Calculated properties

| Formula | Symmetry | System | Method | Remark | Result | measured |
|---|---|---|---|---|---|---|
| CaO₄S | #216 | +1% strain along [001], no Poisson relaxation | GGA-PBEsol | doubtful: differences from other cells or methods may come from unequal k-meshes, smearings or other settings; without LO-TO splitting | highest optical phonon frequency at Γ 1075 cm-1 | unstrained CaO4S (Cmcm): highest zone-centre phonon = 1160 cm⁻¹ (Raman) |
| AgBr₂F₃Na₄ | #71 | uniaxial strain ε = +2% along [010] | GGA-PBE | - | theoretical smallest valence-to-conduction band gap at the same k-point 1.637 eV | - |
| GeN₄Si₂ | #74 | - | GGA-PBEsol | - | electron effective mass m* 0.32 mₑ | - |
| BaCaO₆Sn₂ | #123 | lattice parameters set to BaPbSn₂O₆ values | PBE0@PBE | - | theoretical band-gap energy 2.93 eV | - |